First-principles data

InGa2AlSb4 (11-20) (P3m1) (6.6 Å thick film) was studied in GGA-PBEsol, where its CBM depth below vacuum equals 4.51 eV.
Within MACE-MPA-0 (machine-learned potential), rock salt TaC is found to have a cell volume per atom of 11.2 Å3/atom. Measurements on it find a volume of 11.04 Å³/atom (diffraction).
α-Ga (010) (19.1 Å thick film) was studied in LDA, where its work function φ equals 4.75 eV. As measured, Ga (Cmce) has a work function of 4.1 eV.
Neutral Vac_N (site 2 of 2) in a sheet of Ti2N2FBr (relative to the pure elements, supercell of 24 atoms) was studied in GGA-PBEsol (remark: doubtful), where its formation enthalpy equals 2.45 eV.